Compound  Symmetry  System  Method  Remark  Result  expt.
K₃TeF  No. 221  -  PBEsol+D3(BJ)  -  elastic tensor component C44 15.89 GPa; Poisson's ratio ν_H in the Hill approximation 0.225; longitudinal sound speed in the polycrystalline material 3.943 km s⁻¹; speed of sound (shear waves, polycrystal) 2.350 km s⁻¹; elastic Debye temperature θ_D 259.4 K  -
MoCo2Al3  P4/mmm  -  SevenNet-0 (machine-learned potential)  doubtful: it relaxed to a cell whose proportions differ from the given one's by over 8%; without LO-TO splitting  maximum zone-center phonon frequency (no LO-TO splitting) 368 cm-1  -
Sb2Se2Te  R-3m  at 0.5 GPa  TPSSh  -  calculated energy band gap 0.71 eV  -
PtAg₂Sn₄  No. 12  -  OFR2  -  volume per atom 22.0 A^3/atom  -
Ti₃S₅Se  No. 156  -  rev-vdW-DF2  -  electronic density of states near the Fermi level (within about 0.2 eV) 0.585 states/eV per atom  -
SiC  No. 58  -  PBEsol  -  elastic Debye temperature θ_D 1063 K  SiC (3C, F-43m): Debye temperature 1200 K (300 K)
C₁₆H₈N₂  No. 2  under 3 GPa pressure  rVV10  -  lowest Γ-point phonon frequency excluding acoustic modes (imaginary reported as negative) 80.91 cm-1  -
C₄H₉NO₂Se  No. 2  ε_[010] = +0.5%, uniaxial  rVV10  -  volume per atom 9.0 A^3/atom  -
Ga₄GeSb₂Se  No. 121  -  r2SCAN  -  directionally averaged hole effective mass (harmonic mean) 0.070 m_0; isotropic shear modulus μ (Hill approximation) 34.39 GPa; E_Hill 85.42 GPa; elastic tensor component C11 87.18 GPa; elastic tensor component C12 39.92 GPa  -
Rb₂SiH₆  No. 225  (111) in-plane biaxial strain of -1%  vdW-DF2  -  effective mass of electrons 0.44 m_0  -
ordered Hf₀.₂₅Ti₀.₇₅O₂  No. 71  +1.6% [100] uniaxial strain, lateral dimensions fixed  r2SCAN+D3(BJ)-ATM  -  directionally averaged hole effective mass (harmonic mean) 2.080 m_0; strain energy E_s 4.321 meV atom⁻¹; uniaxial normal stress (compression negative) 7.822 GPa  -
Kr  No. 166  -  PET-OMAD-S+D3(BJ) (machine-learned potential)  -  ΔE vs. HCP -0.35 meV atom⁻¹  -
Gd₂Zn₂In  No. 127  -  MACE-MPA-0 (machine-learned potential)  -  elastic tensor component C44 39.41 GPa; Poisson's ratio ν_H in the Hill approximation 0.284; longitudinal sound speed in the polycrystalline material 3.527 km s⁻¹; speed of sound (shear waves, polycrystal) 1.937 km s⁻¹; elastic Debye temperature θ_D 223.9 K  -
monoclinic benzene (C6H6)  P21/c  +1.5% biaxial strain in the (001) plane  r2SCAN+D3(BJ)-ATM  -  calculated energy band gap 4.53 eV  -
LaAg2Ga2  I4/mmm  -  r2SCAN  -  volume per atom 21.0 A^3/atom  -
C8H32N4O16P4  I-4  at 4 GPa  rVV10  -  lowest Γ-point phonon frequency excluding acoustic modes (imaginary reported as negative) 62.46 cm-1  -
IrAl₂BiO₈  No. 65  -  rSCAN  -  calculated energy band gap 0.00 eV  -
IrCo₈  No. 139  under 4 GPa pressure  r2SCAN  -  electronic density of states near the Fermi level (within about 0.2 eV) 0.787 states/eV per atom; spin polarization near the Fermi level -68.04 %; maximum local spin moment 1.995 μB  -
GeS₂  No. 122  (100) in-plane biaxial strain of +1%  PBEsol+D3(BJ)  -  volume per atom 21.8 A^3/atom  unstrained GeS2 (I-42d): volume 22.88 Å³/atom (diffraction)
SrMg₄Ag₅  No. 123  -  PET-OMat-S (machine-learned potential)  -  bulk modulus K 51 GPa  -
ZnP₂  No. 160  -  HSE06  -  calculated energy band gap 0.00 eV  ZnP2 (black modification (type 2)): band gap 1.6 eV (single crystal, 2 K, from C exciton series, E parallel to c)
LaCrCl₂F₄  No. 139  +2% biaxial (001) strain at constant perpendicular cell length  MACE-MPA-0 (machine-learned potential)  -  strain energy E_s 10.09 meV atom⁻¹; mean in-plane normal stress in the tension-positive convention 3.188 GPa  -
Ca3Fe2PbO9  P-3m1  on the lattice of Ba3Fe2PbO9  HSE06  -  total magnetic moment per atom 0.53 μ_B/atom  -
SnGe₆S₂Se₅  No. 12  -  PET-MAD-S 1.6 (machine-learned potential)  -  isotropic shear modulus μ (Hill approximation) 30.12 GPa; E_Hill 72.44 GPa; Poisson's ratio ν_H in the Hill approximation 0.203; longitudinal sound speed in the polycrystalline material 3.928 km s⁻¹; speed of sound (shear waves, polycrystal) 2.399 km s⁻¹; elastic Debye temperature θ_D 277.5 K  -
Ir₂Rh₃Ag  No. 156  ε_[0001] = -0.75%, uniaxial  PBEsol  -  electronic density of states near the Fermi level (within about 0.2 eV) 1.217 states/eV per atom; strain energy E_s 0.812 meV atom⁻¹; uniaxial normal stress (compression negative) -2.478 GPa  -
Ti₄CrNi₃  No. 123  -  PET-OMat-S (machine-learned potential)  without LO-TO splitting  maximum zone-center phonon frequency (no LO-TO splitting) 300 cm-1  -
SrZrO₃  No. 62  ε_[100] = -1.2%, uniaxial  HSE06  -  volume per atom 13.7 A^3/atom  unstrained SrZrO3 (Pnma): volume 13.79 Å³/atom (diffraction)
Li₂CdSiS₂Te₂  No. 5  -  WC  -  heat of formation -0.73 eV atom⁻¹  -
FeCo4Zn  C2/m  -  MACE-MPA-0 (machine-learned potential)  -  bulk modulus K 161 GPa  -
Cr₃Pt₅  No. 123  -  PBEsol  doubtful: it relaxed to a cell whose proportions differ from the given one's by over 8%  volume per atom 13.6 A^3/atom  -
V₂OF₅  No. 5  -  PBEsol  -  total magnetic moment per atom 0.38 μ_B/atom  -
Mo₂CoNi₂Si₄  No. 156  -  PBEsol  -  heat of formation -0.15 eV atom⁻¹  -